Simulation summary

crystal  symmetry  functional  shear modulus μ [GPa]  tensile modulus [GPa]  Poisson's coefficient ν  crystallographic density D_x [g/cm3]  incompressibility K [GPa]  universal anisotropy factor A_U  expt.
PtNiSi  P4/nmm, #129  DFT-r2SCAN  78.1  211  0.35  12.3  229  0.25  -
SnGaYLa  Amm2, #38  DFT-r2SCAN  41.4  102  0.23  6.16  64.0  0.46  -
Ti2Ca3O7  Imm2, #44  DFT-r2SCAN  78.4  197  0.26  3.76  128  0.38  Ti2Ca3O7 (Cmc21): density = 3.75 g/cm³ (annealed at 1200 C)
RuY3N  Cmcm, #63  DFT-r2SCAN  41.1  109  0.32  6.30  102  1.0  -
InAg2Mg2Sr  P-3m1, #164  DFT-r2SCAN  20.0  51.7  0.29  5.35  38.5  0.82  -
MnNbP2  Pnma, #62  DFT-r2SCAN  95.7  232  0.21  5.94  133  0.30  -
Zn3La2Si6  Cmcm, #63  DFT-r2SCAN  58.4  142  0.22  5.03  83.0  0.16  -
Ir6ZrSi4  P-6m2, #187  DFT-r2SCAN  106  282  0.33  14.2  274  0.05  -
Cu2BaSi  P63/mmc, #194  DFT-r2SCAN  27.5  72.4  0.31  5.72  62.9  3.6  -
ZnPd5Mg4  P4/mmm, #123  DFT-r2SCAN  39.9  107  0.34  7.53  113  2.7  -
InAlO3  R-3  DFT-r2SCAN  97.6  254  0.30  6.00  209  0.53  -
MgZnTe2  P3m1  r2SCAN+rVV10  16.9  44.9  0.33  4.66  43.8  0.32  -
Zn4AuAg4  I4/mmm, #139  DFT-r2SCAN  21.6  60.8  0.41  10.4  108  23  -
V2O6As  P212121, #19  r2SCAN+U  71.6  180  0.26  4.55  125  0.13  -
La3RhO7  Cmcm  DFT-r2SCAN  54.7  143  0.30  6.64  111  0.62  -
Al4RhCa  Pmma, #51  DFT-r2SCAN  55.2  136  0.23  3.77  83.3  0.44  -
AlGaCu2Sc4  R-3m, #166  DFT-r2SCAN  44.4  114  0.29  4.61  88.9  0.62  -
Y2GeTe  R-3m  r2SCAN+rVV10  43.5  107  0.23  5.72  65.9  0.68  -
La2MnAl3  R-3m  DFT-r2SCAN  46.4  113  0.21  5.12  65.1  0.05  -
BeLiBO3  P-1, #2  DFT-r2SCAN  54.0  138  0.28  2.46  86.8  3.5  -
Ga7Se10  R32, #155  r2SCAN+rVV10  21.5  51.8  0.21  4.98  28.9  0.20  -
CoZrSi2  Immm, #71  DFT-r2SCAN  96.3  243  0.26  5.89  168  0.21  -
V2CaB6  Immm, #71  DFT-r2SCAN  174  408  0.17  3.95  207  0.25  -
K2GeAs2  Ibam, #72  r2SCAN+rVV10  10.6  27.7  0.31  3.31  24.1  3.7  -
Al8Fe9Sc2  R-3m, #166  DFT-r2SCAN  90.9  219  0.20  5.04  122  0.49  -
CuPt2B2  I4/mmm, #139  DFT-r2SCAN  75.2  202  0.34  13.7  210  0.19  -
Pb  Fm-3m  DFT-r2SCAN  10.6  29.5  0.39  11  44.2  1.8  shear modulus = 5.5 GPa (293 K), Young's modulus = 16 GPa, Poisson's ratio = 0.44 (polycrystal, 295 K), density = 11340 kg/m³ (sheet), bulk modulus = 41 GPa (approximate value)
Bi4Ba3  Fdd2, #43  r2SCAN+rVV10  12.2  31.8  0.31  7.13  27.5  1.0  -
Zn3Pd2Ca  P6/mmm, #191  DFT-r2SCAN  40.6  107  0.32  7.20  94.2  0.14  -
CdHgSe2  P3m1, #156  r2SCAN+rVV10  13.0  36.0  0.39  6.81  53.3  0.33  -
V2Ru  I4/mmm  DFT-r2SCAN  113  296  0.30  8.52  253  0.18  -
PtNi7Si8  P-1, #2  DFT-r2SCAN  87.6  227  0.29  6.99  182  1.5  -